DFT results

[SevenNet-0 (machine-learned potential)] RbKI2O6 (Pm) (remark: without LO-TO splitting): top optical phonon = 777 cm⁻¹
[vdW-DF3-opt1] tetragonal V2Pb (I4/mmm) (remark: without LO-TO splitting): top optical phonon = 259 cm⁻¹
[HSE06] InGa3AlN5 (R3m), -0.8% biaxial strain in the (0001) plane (remark: without LO-TO splitting): top optical phonon = 802 cm⁻¹
[r2SCAN] cubic AuZn3 (Pm-3m), in the AuNi3 lattice (remark: without LO-TO splitting): top optical phonon = 270 cm⁻¹
[r2SCAN] orthorhombic MnCoRhSn (Pmmm) (remark: doubtful: it relaxed to a cell whose proportions differ from the given one's by over 8%; without LO-TO splitting): top optical phonon = 249 cm⁻¹
[PET-OMat-S+D3(BJ) (machine-learned potential)] trigonal Li2BaSe2 (P-3m1) (remark: without LO-TO splitting): top optical phonon = 366 cm⁻¹
[PBEsol] rhombohedral ordered HgSe0.75Te0.25 (R3m), (11-20) biaxial strain, ε = -2.4% (remark: without LO-TO splitting): top optical phonon = 178 cm⁻¹
[PBEsol] tetragonal Hf2VMoGa2 (P-4m2) (remark: without LO-TO splitting): top optical phonon = 275 cm⁻¹
[PET-OMat-S (machine-learned potential)] Pb4CdTe5 (I4/m) (remark: without LO-TO splitting): top optical phonon = 101 cm⁻¹
[PET-OMat-S (machine-learned potential)] tetragonal Mn3Co4Ge (I4/mmm), (100) biaxial strain, ε = +1.6% (remark: without LO-TO splitting): top optical phonon = 281 cm⁻¹
[r2SCAN+D3(BJ)] monoclinic BiIn2SbTe6 (Pm), (001) biaxial strain, ε = -3% (remark: without LO-TO splitting): top optical phonon = 173 cm⁻¹
[PET-OMat-S+D3(BJ) (machine-learned potential)] triclinic H2GaBr5 (P1) (remark: without LO-TO splitting): top optical phonon = 2246 cm⁻¹
[HSE06] monoclinic ordered Rb0.5Na0.5O3 (C2/m) (remark: without LO-TO splitting): top optical phonon = 1413 cm⁻¹
[r2SCAN] wolframite-type NiMoO4 (P2/c), (010) biaxial strain, ε = -2% (remark: not the ground state; without LO-TO splitting): top optical phonon = 859 cm⁻¹ [experimental value: unstrained NiMoO4 (P2/c): highest zone-centre phonon = 852 cm⁻¹ (polycrystal, 295 K, Raman spectroscopy)]
[PET-OMat-S (machine-learned potential)] orthorhombic CdP2 (remark: without LO-TO splitting): top optical phonon = 449 cm⁻¹ [experimental value: CdP2 (P43212): highest zone-centre phonon = 465.7 cm⁻¹ (single crystal, infrared reflectance)]
[rVV10] monoclinic ZrPtS2Se2 (C2/m) (remark: without LO-TO splitting): top optical phonon = 302 cm⁻¹
[rVV10] rhombohedral HfSn2Te6 (R-3), 2 GPa (remark: without LO-TO splitting): top optical phonon = 162 cm⁻¹
[PBEsol] defect chalcopyrite CdGa2S4 (I-4) (remark: without LO-TO splitting): top optical phonon = 359 cm⁻¹ [experimental value: highest zone-centre phonon = 363 cm⁻¹ (single crystal, room-temperature Raman)]
[HSE06] tetragonal HfPtNi2 (P4/mmm) (remark: without LO-TO splitting): top optical phonon = 230 cm⁻¹
[PET-MAD-S 1.6+D3(BJ) (machine-learned potential)] monoclinic ZnCd3S2Te2 (Cm) (remark: without LO-TO splitting): top optical phonon = 304 cm⁻¹
[r2SCAN] orthorhombic PbSi4C (Imm2), -2.4% axial strain in the [010] direction (remark: doubtful: the k-mesh, or the interpolation on it, may be too coarse; without LO-TO splitting): top optical phonon = 618 cm⁻¹
[HISS+SOC] trigonal TlCdRhCl6 (P312) (remark: without LO-TO splitting): top optical phonon = 325 cm⁻¹
[SevenNet-l3i5 (machine-learned potential)] hexagonal Hf2CSb (P6_3/mmc) (remark: doubtful: it relaxed to a cell whose proportions differ from the given one's by over 8%; without LO-TO splitting): top optical phonon = 487 cm⁻¹
[PET-OMAD-S (machine-learned potential)] tetragonal AlTaGe (P4/nmm) (remark: without LO-TO splitting): top optical phonon = 364 cm⁻¹
[HSE06] orthorhombic Nb5Mn (Cmmm) (remark: without LO-TO splitting): top optical phonon = 270 cm⁻¹
[PBEsol] trigonal CsAgHfF6 (P312), +6.75% shear deformation between [1-100] and [11-20] (remark: without LO-TO splitting): top optical phonon = 566 cm⁻¹
[HSE06] monoclinic Ca2Cu4Te3Se (Cm), 6 GPa (remark: without LO-TO splitting): top optical phonon = 235 cm⁻¹
[PET-OMat-S (machine-learned potential)] monoclinic ZnN6 (C2) (remark: without LO-TO splitting): top optical phonon = 2314 cm⁻¹
[PET-OMat-S (machine-learned potential)] trigonal In6P3AsSb2 (P3m1), -0.5% axial strain in the [1-100] direction (remark: without LO-TO splitting): top optical phonon = 295 cm⁻¹
[PET-OMAD-S (machine-learned potential)] monoclinic CSi4 (C2/m) (remark: without LO-TO splitting): top optical phonon = 717 cm⁻¹
[PET-MAD-S 1.6 (machine-learned potential)] rhombohedral ordered LuTe0.5S0.5 (R3m) (remark: without LO-TO splitting): top optical phonon = 293 cm⁻¹
[PBEsol] RbLaIn2Cl6 (R3), +1.6% biaxial strain in the (10-10) plane, other dimensions held (remark: without LO-TO splitting): top optical phonon = 237 cm⁻¹